Computed values

Calculations on hexagonal LiThPd$_2$As$_2$ (space group P6$_3$/mmc) with r2SCAN yield a net magnetization of 0.0 μB per atom.

Calculations on tetragonal HgF$_2$ (space group P4$_2$/mnm) with PBE yield a volume per atom of 18 Å³ per atom. In experiments on HgF2 (Fm-3m), the volume is 14.17 Å³/atom (diffraction).

With r2SCAN, we obtain for double perovskite La$_2$MgSnO$_6$ an electronic contribution to the dielectric constant of 4.23, a lowest zone-centre optical mode frequency of 86 1/cm, a highest phonon frequency at Γ with the non-analytical term correction of 655 1/cm and an average polar-mode frequency ⟨ω⟩ of 180 1/cm.

With a calculation of effective masses (r2SCAN on HSE06's structure, without spin-orbit coupling), we obtain for orthorhombic LiMg$_2$Ta$_3$O$_{10}$ (space group Amm2) a mean hole effective mass m$_h$* of 2.23 m0, a DOS effective mass of electrons m$_{de}$ of 4.93 m0, a smallest principal value of the conduction-band effective mass tensor of 0.49 m0, a splitting between the lowest and next conduction bands at the conduction band minimum of 0.84 eV, a m*$_{DOS}$,h of 4.18 m0 and a hole effective mass in the lightest direction of 1.45 m0.

With r2SCAN, we obtain for CuAl2-type FeSn$_2$ a ρ$_{calc}$ of 8.45 g/cc, an energy relative to competing phases of 124 meV per atom, a cohesive energy per atom of 3.60 eV/atom and a N(E$_F$) of 0.18 per eV per atom.

Calculations on BaIrN (space group P42/mmc) with r2SCAN+D3 yield a net magnetization of 0.0 μB per atom.

With a calculation of effective masses (r2SCAN on HSE06's structure, without spin-orbit coupling), we obtain for hexagonal K$_2$ZnSbCl (space group P6$_3$/mmc) (remark: or more) a m$_h$* along the heaviest direction of 50 m0.

Calculations on monoclinic Ge$_2$Sb$_2$Se$_3$S$_2$ (space group Cm) with HSE06 yield a calculated band gap of 0.3 eV.

With r2SCAN+rVV10, we obtain for monoclinic NaSi$_2$P$_3$ (space group Cc) a formation energy per atom of -0.3 eV/atom.

Calculations on ilmenite NiTiO$_3$ (space group R$\bar{3}$) with r2SCAN+U yield a net magnetization of 0.0 μB per atom. As measured, it has a saturation moment per atom of 0.446 μB (in a saturating field, 1.5 K, pulsed-field magnetisation).

Calculations on tetragonal NaLi$_3$Zn$_2$I$_8$ (space group P$\bar{4}$) with the Wannier-Mott model (on r2SCAN's masses and permittivity) yield a Wannier-Mott exciton binding energy of 0.446 eV and a Wannier exciton Bohr radius a$_X$ of 4.8 Å.

Calculations on rhombohedral SnGeO$_3$ (space group R$\bar{3}$) with r2SCAN+rVV10 yield a smallest principal value of the conduction-band effective mass tensor of 0.70 m0, a largest principal value of the conduction-band effective mass tensor of 3.83 m0, a DOS effective mass of electrons m$_{de}$ of 3.61 m0, a splitting between the lowest and next conduction bands at the conduction band minimum of 1.51 eV, a smallest splitting between the lowest and next conduction bands near the conduction band minimum of 1.13 eV and a hole effective mass in the lightest direction of 0.38 m0.

Calculations on cubic LiTe$_7$ (space group Pm$\bar{3}$m) with r2SCAN+rVV10 yield a volume per atom of 30 Å³ per atom.

With r2SCAN, we obtain for LiScAs (space group Pnma) a maximum on-site magnetic moment of 0.44 μB, a saturation magnetic polarisation J$_s$ of 0.19 T, a magnitude of the spin polarization at the Fermi level of 27 % and a magnetic energy difference ΔE = E$_{other}$ − E$_{FM}$ (lowest-energy other order) of 15 meV per magnetic atom.

Calculations on tetragonal LaRu$_2$Ga$_2$B (space group P4/mmm) with linear response in r2SCAN yield an electron-phonon mass enhancement parameter λ at the r2SCAN level of 0.16.

Calculations on KLiBi2 (space group P4/mmm) with r2SCAN yield a volume per atom of 29 Å³ per atom.